DFT results

Compound & Space group & Case & Method & Remark & Computed E$_{gap}$ [eV] & experiment \\
\hline
ZnGePAs & #160 & (11-20) slab, 3.9 Å thick layer & PBEsol & - & 1.11 & - \\
CdCaAsBr & #187 & (11-20) slab, 7.2 Å thick layer & PBEsol & - & 1.63 & - \\
Ti$_{2}$SSe$_{3}$ & - & atomically thin sheet & PBE & - & 0.00 & - \\
TaN & - & (11-20) film, about 9 Å thick & HSE06 & - & 0.00 & - \\
cadmium zinc selenide CdZn$_{4}$Se$_{5}$ & #8 & - & PBEsol & - & 0.79 & Cd0.2Zn0.8Se (alloy, zincblende, F-43m): band gap = 2.37 eV (film, 300 K, spectroscopic ellipsometry) \\
calcium zinc phosphide CaZn$_{2}$P$_{2}$ & #12 & - & HSE06+D3(BJ) & - & 1.51 & - \\
V2AlC MAX phase & P63/mmc & (10-10) surface, 7.6 Å film & PBE & - & 0.00 & bulk V2AlC (MAX phase, P63/mmc): band gap = 0 eV (a metal, no gap) \\
tungsten molybdenum telluride WMoTe$_{4}$ & #8 & atomically thin sheet, 1-layer & revPBE & - & 1.18 & - \\
Sn$_{2}$SeTe & #12 & (100) slab, 14.2 Å thick layer & HSE06 & doubtful: the gap is so narrow that the bands may be crossed or inverted & 0.05 & - \\
Pt2AgCu3 & Amm2 & (010) surface, 3.7 Å film & PBEsol & - & 0.00 & - \\
BaSr3Zr4O12 & Im-3m & - & PBE0+D3(BJ) & - & 5.52 & - \\
In2AlP3 & P3m1 & (11-20) surface, 8.2 Å film & PBEsol+D3 & - & 1.42 & - \\